Calculated properties

| formula | space group | case | functional | remark | result | lab value |
|---|---|---|---|---|---|---|
| GeSi$_3$ | Cmcm, No. 63 | -2.25% biaxial strain in the (001) plane | r2SCAN | - | distance from silicon to the furthest atom in its first coordination sphere 2.379 Å; ε$_⊥$ (normal to the (001) plane) 1.157 % | - |
| CaMgZn | I4mm, No. 107 | - | PBEsol | - | formation energy per atom -0.13 eV/atom | - |
| CaAu$_2$ | Imma, No. 74 | - | r²SCAN+D3(BJ) | doubtful: it includes the strain energy of another functional's geometry | formation energy per atom -0.75 eV/atom | - |
| MgY$_3$N | Pm-3m, No. 221 | +3% biaxial strain in the (001) plane, other dimensions held | PET-OMAD-S (machine-learned potential) | without LO-TO splitting | maximum zone-center phonon frequency (no LO-TO splitting) 339 cm-1 | - |
| CdZn7Te8 | P3m1 | - | r²SCAN+D3(BJ) | - | formation energy per atom -0.52 eV/atom | - |
| Ti$_4$V$_2$CN$_5$ | P3m1, No. 156 | - | PBEsol | - | lowest q = 0 optical phonon frequency ν$_{opt}$ (minus sign if imaginary) 92.28 cm-1; ρ$_{ph}$(300 K) in the ab plane 59.81 micro-ohm cm; ρ$_{ph}$(300 K) along c 53.20 micro-ohm cm; λ$_{ep}$ 0.328; electronic mean free path at T = 300 K 4.355 nm | - |
| beta-Sn | - | - | r²SCAN+D3(BJ)-ATM | - | basal-plane ρλ 8.389 10⁻¹⁶ Ω m²; ρλ product along [001] 9.784 10⁻¹⁶ Ω m² | - |
| CsK$_3$H$_4$ | I4/mmm, No. 139 | +0.8% biaxial strain in the (001) plane | r2SCAN | - | a 5.964 Å; c-axis lattice parameter 11.64 Å; volumetric mass density 2.040 g/cc; average nearest-neighbor distance 2.845 Å; min. Cs–1NN distance 2.982 Å; distance from cesium to the furthest atom in its first coordination sphere 3.105 Å | - |
| Ti$_6$BAs$_2$ | P-62m, No. 189 | - | PBEsol | - | mean atomic volume 14.4 Å^3/atom | - |
| Zr6ScGa2N3 | C2/m | - | HSE06 | - | DOS near E$_F$ (about ±0.4 eV) 0.581 states/eV per atom | - |
| LuRu$_3$B | Pm-3m, No. 221 | - | HSE06 | - | calculated energy band gap 0.00 eV | - |
| PdAu$_2$Zn$_2$ | R-3m, No. 166 | at 3 GPa | MS0 | - | DOS near E$_F$ (about ±0.2 eV) 0.202 states/eV per atom | - |
| MoTi | Pm-3m, No. 221 | - | r2SCAN | - | mean atomic volume 15.7 Å^3/atom | - |
| HgB2C8N8 | P-3m1 | +1.5% biaxial strain in the (0001) plane | r²SCAN+D3(BJ) | - | elastic strain energy 0.944 meV/atom; half-trace of the in-plane stress tensor (compression negative) 0.619 GPa | - |
| KLiSe | P-6m2 | on the lattice of KLiS | HSE06 | - | calculated smallest valence-to-conduction band gap at the same k-point 3.462 eV | - |
| 2H-GaP | - | +1.5% biaxial strain in the (10-10) plane | r2SCAN | - | c-axis lattice parameter 6.431 Å; volumetric mass density 4.037 g/cc; average nearest-neighbor distance 2.363 Å; min. Ga–1NN distance 2.363 Å; distance from gallium to the furthest atom in its first coordination sphere 2.397 Å; ε$_⊥$ (normal to the (10-10) plane) -0.739 % | GaP (P63mc): a = 3.842, c = 6.335 Å (nanostructure, synchrotron X-ray diffraction); unstrained GaP (zinc blende, F-43m): density = 4.138 g/cm³ |
| InAlPAs | P3m1, No. 156 | -4.5% uniaxial strain along [1-100], other dimensions held | HSE06 | - | calculated smallest valence-to-conduction band gap at the same k-point 2.085 eV | - |
| NiCo$_3$GeSi$_3$ | R3, No. 146 | - | PBEsol | without LO-TO splitting | maximum zone-center phonon frequency (no LO-TO splitting) 421 cm-1 | - |
| Mg$_4$TaNbN$_6$ | Cm, No. 8 | +2.4% biaxial strain in the (100) plane, other dimensions held | PBEsol | - | total (electronic + ionic) dielectric constant 11.0 | - |
| Mg4S3Te | R3m | - | LDA | - | formation energy per atom -1.23 eV/atom | - |
| AlNbO$_4$ | P2/c, No. 13 | -1% biaxial strain in the (100) plane | PBEsol | - | mean atomic volume 9.9 Å^3/atom | - |
| TaPd | P4/mmm, No. 123 | - | WC | - | lowest q = 0 optical phonon frequency ν$_{opt}$ (minus sign if imaginary) 126.6 cm-1 | - |
| HgZn2SeTe2 | P3m1 | - | Stillinger-Weber (force field) | - | Hill shear modulus 20.21 GPa; polycrystalline Young's modulus (Hill) 54.07 GPa; C11 78.44 GPa; C12 40.75 GPa; C13 41.68 GPa; C33 97.40 GPa | - |
| PtCu$_3$ | I4/mmm, No. 139 | - | r2SCAN | - | DOS near E$_F$ (about ±0.2 eV) 0.267 states/eV per atom; Hill shear modulus 60.82 GPa; polycrystalline Young's modulus (Hill) 164.8 GPa; E − E(Pm-3m) 3.29 meV/atom; Poisson's ratio (Voigt–Reuss–Hill average) 0.355; speed of sound (longitudinal, polycrystalline) 4.603 km/s | - |